Calculated properties

When CrZn4Ir4 [No. 8] is calculated with SevenNet-0 (machine-learned potential), the Debye temperature from elastic wave velocities is 201.2 K.
We ran r²SCAN on the (11-20) surface plane of MgHgZn2Te4 [No. 156] (d_slab = 6.6 Å) and found that its calculated VBM–CBM gap is 2.16 eV.
We ran LDA on a neutral Sn vacancy (site 3 of 4) in ZrSn4S2Se8 [P3m1] (45-atom cell, from the pure elements) (remark: doubtful: it includes the strain energy of another functional's geometry) and found that its formation energy is 4.48 eV.
We ran HISS on a Pd-for-Rh substitution (Pd_{Rh}) in La3Ir7Rh2 [No. 12] (site fraction 1/6) and found that its density of states within about 0.4 eV of the Fermi energy is 0.545 states/eV per atom.
We ran LDA on the (001) surface of BaPd4B [Pnma] (17.9 Å film) and found that its workfunction is 3.28 eV.
We ran LDA on the (11-20) surface plane of K3Cl2I [No. 164] (d_slab = 6.9 Å) and found that its E_vac − E_VBM is 5.30 eV.
We ran r²SCAN on Y5Co2Cu [No. 69] and found that its density of states within about 0.4 eV of the Fermi energy is 0.972 states/eV per atom.
We ran PBEsol on a (001) film of VRh (about 13 Å thick (on the ordered crystal's own axes)) and found that its a is 2.739 Å, its unit-cell parameter b is 4.480 Å, its average distance from each atom to its closest neighbor is 2.532 Å and its thickness d from the bottommost to the topmost atom is 10.72 Å.
In the lab, MgMoO4 (C2/m) shows an optical gap of 4.97 eV (the energy at which the edge's Urbach tails converge, from 100 to 500 K, by optical absorption, on a single crystal). When Ti substituting for Mo in wolframite-type MgMoO4 [P2/c] (1 in 4) is calculated with HSE06 (remark: doubtful), the calculated widest band gap in the vicinity of the Fermi level is 2.108 eV.
When the (11-20) surface plane of CsScMnBr6 [No. 149] (d_slab = 3.4 Å) is calculated with HSE06, the E_vac − E_VBM is 6.89 eV.
We ran PBEsol on the (100) surface plane of IrRh3 [No. 139] (d_slab = 5.7 Å) and found that its surface energy γ is 2.94 J m⁻².
We ran r²SCAN on ordered RuAs1.5P0.5 [No. 6] and found that its a is 5.360 Å, its unit-cell parameter b is 2.973 Å and its unit-cell parameter c is 6.131 Å.
We ran PBEsol on the (100) surface plane of Ba2Ag [No. 139] (d_slab = 12.2 Å) and found that its density of states within about 0.2 eV of the Fermi energy is 0.966 states/eV per atom.
We ran r²SCAN on a S-for-O substitution (S_{O}) (next to 3 Cr and 2 Mg) in CaTi2O4-type magnesium chromite (site fraction 1/24) (remark: not the ground state) and found that its a is 2.908 Å, its unit-cell parameter b is 9.581 Å, its unit-cell parameter c is 9.852 Å, its average nearest-neighbor distance at the 5-coordinate dopant site is 2.345 Å and its change in cell volume per atom is 4.051 %.
We ran r²SCAN on a Ge-for-Al substitution (Ge_{Al}) (site 3 of 3) in Ca2MgAu3Al4 [No. 21] (site fraction 1/12) and found that its density of states within about 0.4 eV of the Fermi energy is 0.462 states/eV per atom.
When CuGaSn2O6 [No. 146] is calculated with BEEF-vdW, the density of states within about 0.4 eV of the Fermi energy is 0.611 states/eV per atom.